formula  space group  measured  theory  volume [Å³/atom]
tetragonal BaRhSi3  I4mm, tetragonal  -  r²SCAN  19.4
rhombohedral Rb3(CO3)F  R-3c, rhombohedral  volume 18.92 Å³/atom (diffraction)  r²SCAN  18.7
orthorhombic ScGa2N3  Cmc21, orthorhombic  -  HSE  12.3
tetragonal Tl4SiS4  I-4, tetragonal  -  r2SCAN+rVV10  26.8
monoclinic LiBO2  C2, monoclinic  LiBO2 (P21/c): volume 9.26 Å³/atom (diffraction)  r²SCAN  8.0
hexagonal ZrNbB4  P6/mmm, hexagonal  -  r²SCAN  9.7
CaIn2Sn2  Cmmm  -  GGA-PBE  27.2
tetragonal CuAlI4  I-4, tetragonal  -  r2SCAN+rVV10  35.3
orthorhombic RhHgCd  Pmmm, orthorhombic  -  r²SCAN  20.9
orthorhombic Ti3ZnB4  Pmmm, orthorhombic  -  r²SCAN  10.1
ScSiO2(PO4)  P1  -  r²SCAN  14.6
LiAsP2O7  P21/c  -  r²SCAN  15.2
hexagonal TiReSi  P-62m, hexagonal  -  r²SCAN  14.3
LaBr  P-6m2  -  r2SCAN+rVV10  29.0
orthorhombic BaNiO2  Cmcm, orthorhombic  volume 15.58 Å³/atom (diffraction)  r2SCAN+rVV10  15.4
tetragonal Ca3Tl2Pb7H4  P4/mmm, tetragonal  -  r2SCAN+rVV10  23.8
RbNbO2Cl2  Amm2  -  r²SCAN  22.0
tetragonal Hf2CoGa8  P4/mmm, tetragonal  -  r²SCAN  16.1
monoclinic LiGe2Br5  C2/c, monoclinic  -  r2SCAN+rVV10  27.0
Au2TlBi  P-6m2  -  GGA-PBE  26.0
cubic LuB6  Pm-3m, cubic  -  r²SCAN  9.6
cubic RhPtBe2  Fm-3m, cubic  -  r²SCAN  10.8
Ra3Ho4O9  R32  -  r²SCAN  17.2
NH4(Cl2)Cl  P4/nmm  -  optB86b-vdW  16.8
rhombohedral Li2GeWO6  R3, rhombohedral  -  GGA-PBEsol  9.5
hexagonal MgHfS2  P63/mmc, hexagonal  -  r²SCAN  17.1
ThCu2  P6/mmm  volume 19.29 Å³/atom (diffraction)  r²SCAN  19.2
orthorhombic Li2SrGeO4  Pmn21, orthorhombic  -  r²SCAN  12.2
YRuAsO  P4/nmm  -  GGA-PBEsol  15.9
YOBr3  P21  -  r2SCAN+rVV10  24.6
trigonal Zn5Sb2Br4  P31m, trigonal  -  r2SCAN+rVV10  30.4
tetragonal Ca2Sn5Sb  P4/mmm, tetragonal  -  GGA-PBEsol  25.9